Tl₂PtCl₄ (P4/mmm, tetragonal)
functional: r2SCAN+rVV10
V/N: 30 Å³ per atom

NaMgI3 (C2/c)
functional: r2SCAN
V/N: 40 Å³ per atom

LuBiO₄ (C2/c, monoclinic)
functional: PBE
V/N: 13 Å³ per atom

changchengite (BiIrS)
functional: PBE
V/N: 20 Å³ per atom

TiTaN₂ (I4₁/amd, tetragonal)
functional: r2SCAN
V/N: 10 Å³ per atom

silver orthosilicate (I4̄m2, tetragonal)
functional: r2SCAN
V/N: 19 Å³ per atom
lab value: Ag4SiO4 (P42/n): volume 14.75 Å³/atom (diffraction)

Cs3Ag3Bi2 (Cmcm)
functional: r2SCAN+rVV10
V/N: 38 Å³ per atom

Mn₇Rh₃ (I4₁md, tetragonal)
functional: r2SCAN
V/N: 14 Å³ per atom

CsKCdO₂ (P2₁/c, monoclinic)
functional: r2SCAN
V/N: 21 Å³ per atom

manganese(II) chloride (Pn3̄m, cubic)
functional: r2SCAN+U
V/N: 27 Å³ per atom

TaIr₃B₂ (P6/mmm, hexagonal)
functional: PBE
V/N: 13 Å³ per atom

iodine (I4₁/amd, tetragonal)
functional: PBE
V/N: 44 Å³ per atom
lab value: I (Cmce): volume 42.63 Å³/atom (diffraction)

zinc arsenide (Pn3̄m, cubic)
functional: HSE06
V/N: 21 Å³ per atom
lab value: volume 19.61 Å³/atom (diffraction)

sodium barium orthovanadate (Cmcm, orthorhombic)
functional: r2SCAN
V/N: 16 Å³ per atom

Fe5Ti3O12 (P1)
functional: r2SCAN
V/N: 10 Å³ per atom

LiSi2N3 (Cc)
functional: r2SCAN
V/N: 9 Å³ per atom

Na₂Zn₂W₃O₁₂ (P1, triclinic)
functional: r2SCAN
V/N: 15 Å³ per atom

ScMgGe (P4/nmm, tetragonal)
functional: r2SCAN
V/N: 20 Å³ per atom

CdRu₂O₆ (P4₂/mnm, tetragonal)
functional: r2SCAN
V/N: 11 Å³ per atom

LiScS2 (R-3m)
functional: r2SCAN
V/N: 18 Å³ per atom

RbInGa₂ (Imm2, orthorhombic)
functional: r2SCAN
V/N: 28 Å³ per atom

CsCoF6 (C2/m)
functional: r2SCAN+U
V/N: 17 Å³ per atom

Sc₂OsSn (P4/mmm, tetragonal)
functional: r2SCAN
V/N: 20 Å³ per atom

NaBiMn₂O₆ (R3, rhombohedral)
functional: r2SCAN+U
V/N: 11 Å³ per atom